Calculated properties

A sheet of GeAs2STe3 was studied in PBE, where its calculated band gap equals 0.17 eV. Within PW91, tetragonal Ru-Pd compound RuPd (space group P4/mmm, no. 123) is found to have a density of electronic states g(E) within roughly 0.4 eV on either side of the Fermi level of 1.490 states/eV per atom. Within r2SCAN, trigonal Ga6PAs5 (space group P3m1, no. 156) is found to have an enthalpy of formation of -0.45 eV per atom. Within PBEsol, tetragonal HfVTi2O8 (hafnium vanadium titanium oxide) (space group P422, no. 89) is found to have a volumetric mass density of 6.481 g/cm^3, an average nearest-neighbor distance of 1.912 Å, a lattice parameter a of 4.921 Å, a unit cell dimension c of 4.796 Å and a V-site bond length averaged over the 8 nearest neighbours of 2.082 Å. trigonal Zr2Pt2SSe7 (space group P3m1, no. 156) (on the lattice of Ti2Pt2SSe7) was studied in optB86b-vdW, where its density of electronic states g(E) within roughly 0.4 eV on either side of the Fermi level equals 0.215 states/eV per atom. rhombohedral MgGeN2 (space group R3m, no. 160) (-2% biaxial strain in the (0001) plane) was studied in PET-OMAD-S (machine-learned potential), where its lowest zone-center optical phonon frequency (negative if imaginary) equals 129.7 1/cm. Within Buckingham (force field), rutile TiO2 (space group P4_2/mnm, no. 136) (+1% uniaxial strain along [001]) is found to have a volume per atom of 10.2 Å³/atom. Measurements on unstrained TiO2 (P42/mnm) find a volume of 10.39 Å³/atom (diffraction). monoclinic PdPt3Ge4 (palladium platinum germanide) (space group Pm, no. 6) (+2.25% biaxial strain in the (010) plane) was studied in PBE, where its lattice parameter a equals 5.953 Å, its unit-cell edge length b equals 3.607 Å, its unit cell dimension c equals 6.353 Å, its volumetric mass density equals 11.96 g/cm^3, its average nearest-neighbor distance equals 2.529 Å and its shortest Ge–neighbor distance in the first coordination shell equals 2.520 Å. cubic BaMoO3 (+2% biaxial strain in the (110) plane) was studied in PBEsol, where its density of electronic states g(E) within roughly 0.2 eV on either side of the Fermi level equals 0.379 states/eV per atom, its strain energy equals 9.276 meV per atom and its half-trace of the in-plane stress tensor (compression negative) equals 6.045 GPa. cubic Hf3N4 (space group I-43d, no. 220) (+2% biaxial strain in the (111) plane, other dimensions held) was studied in PBE, where its directional harmonic mean hole mass ⟨1/mh*⟩⁻¹ equals 0.577 m0 and its half-trace of the in-plane stress tensor (compression negative) equals 7.668 GPa. Sn2NiB2O6 (space group P21/c) was studied in PBE+U, where its net spin moment equals 0.18 μB per atom. trigonal Ag-Cu-Sn-Bi compound Ag2Cu7Sn2Bi (space group P3m1, no. 156) was studied in r2SCAN, where its density of electronic states g(E) within roughly 0.4 eV on either side of the Fermi level equals 0.227 states/eV per atom. monoclinic LiMn2N2F2 (space group Cm, no. 8) (+0.5% biaxial strain in the (001) plane) was studied in PBE+U (remark: not the ground state), where its calculated band gap equals 0.66 eV. trigonal Fe-Pt-Ni compound Fe8PtNi3 (space group P-3m1, no. 164) was studied in PBEsol, where its density of electronic states g(E) within roughly 0.4 eV on either side of the Fermi level equals 1.131 states/eV per atom, its spin polarisation in the vicinity of the Fermi level equals -46.53 % and its largest local magnetic moment (spin contribution) equals 2.628 μB. Within CHGNet 0.3.0 (machine-learned potential), VTa2NbO8 (space group Cmmm) (-2% biaxial strain in the (010) plane) is found to have a volume per atom of 11.8 Å³/atom. Within LDA, rhombohedral Ta2SSe3 (space group R3m, no. 160) (+3% biaxial strain in the (0001) plane, other dimensions held) (remark: doubtful) is found to have a density of electronic states g(E) within roughly 0.4 eV on either side of the Fermi level of 0.619 states/eV per atom. tetragonal Zr-Al compound ZrAl (space group P4/mmm, no. 123) (-1.6% uniaxial strain along [001]) was studied in vdW-DF-C09, where its density of electronic states g(E) within roughly 0.2 eV on either side of the Fermi level equals 0.750 states/eV per atom, its mean Fermi velocity ⟨vF⟩ equals 4.864 10⁵ m/s, its strain energy equals 1.540 meV per atom and its tension-positive uniaxial stress equals -1.758 GPa. trigonal Zn2SSe (space group P3m1, no. 156) was studied in LDA, where its calculated Eg (direct) equals 1.142 eV. rhombohedral Cd5S2SeTe2 (space group R3m, no. 160) was studied in LDA, where its volume per atom equals 28.2 Å³/atom. Within GFN1-xTB (tight binding), zinc-blende InP (space group F-43m) (-1.5% uniaxial strain along [110], other dimensions held) is found to have a lowest zone-center optical phonon frequency (negative if imaginary) of 340.3 1/cm. Within PBEsol, orthorhombic SiO2 (space group Cmcm, no. 63) (-0.5% biaxial strain in the (100) plane) (remark: doubtful) is found to have a directional harmonic mean hole mass ⟨1/mh*⟩⁻¹ of 2.011 m0. Within PBEsol, La-123 (Ba2LaCu3O7) (remark: doubtful) is found to have a density of electronic states g(E) within roughly 0.4 eV on either side of the Fermi level of 0.405 states/eV per atom. CsCl-type LiHg (space group Pm-3m) (-1.5% uniaxial strain along [110]) was studied in rVV10, where its volume per atom equals 19.0 Å³/atom. In experiments on unstrained LiHg (Pm-3m), the volume is 17.76 Å³/atom (diffraction). cubic Ti4CN3 (space group Pm-3m, no. 221) (at 7.5 GPa) was studied in GFN1-xTB (tight binding), where its lowest zone-center optical phonon frequency (negative if imaginary) equals 217.6 1/cm. Within r2SCAN, hexagonal LaYH6O6 (space group P-6, no. 174) (-1.2% biaxial strain in the (0001) plane) is found to have a volume per atom of 9.2 Å³/atom. tetragonal HfSnSe4 (hafnium tin selenide) (space group P-4m2, no. 115) was studied in PW91, where its volume per atom equals 25.7 Å³/atom. hcp Ni was studied in PBEsol, where its volumetric mass density equals 9.353 g/cm^3, its average nearest-neighbor distance equals 2.449 Å, its lattice parameter a equals 2.449 Å, its unit cell dimension c equals 4.014 Å and its minimum nearest-neighbour distance for Ni equals 2.449 Å. Experiment gives it a = 2.495, c = 4.088 Å (α, hcp, 298 K). Experiment gives Ni (fcc, Fm-3m) a density of 8.8 g/cm³ (298 K). Within EAM (force field), orthorhombic Fe-Co-Pt compound FeCo5Pt6 (space group Cmmm, no. 65) is found to have an arithmetic mean of the Voigt and Reuss shear moduli of 64.71 GPa, a Hill-averaged Young's modulus of 177.6 GPa, a Poisson's ratio (Hill) of 0.372, a speed of sound (longitudinal, polycrystalline) of 4.410 km s⁻¹, a transverse acoustic velocity vT in polycrystalline form of 1.989 km s⁻¹ and a θD from the mean sound velocity of 285.0 K. WMoS2Te2 (space group P-6m2) (+1.6% biaxial strain in the (0001) plane, other dimensions held) was studied in r2SCAN+rVV10 (remark: without LO-TO splitting), where its ω_max(Γ) equals 425 1/cm. tetragonal Cd2ZnS2Se (space group I-4m2, no. 119) was studied in PBEsol, where its enthalpy of formation equals -0.64 eV per atom. beta-Ge3N4 (space group P63/m) was studied in PBEsol, where its lattice parameter a equals 8.094 Å, its unit cell dimension c equals 3.098 Å, its volumetric mass density equals 5.176 g/cm^3, its average nearest-neighbor distance equals 1.846 Å, its shortest Ge–neighbor distance in the first coordination shell equals 1.843 Å and its longest Ge–neighbour distance in the first coordination sphere equals 1.859 Å. In experiments on it, a = 8.038, c = 3.074 Å (β). In experiments on Ge3N4 (hexagonal), the density is 5.25 g/cm³ (powder, 298 K). Nb5MoN6 (space group Amm2) (-2% uniaxial strain along [010]) was studied in PBE, where its volume per atom equals 10.5 Å³/atom.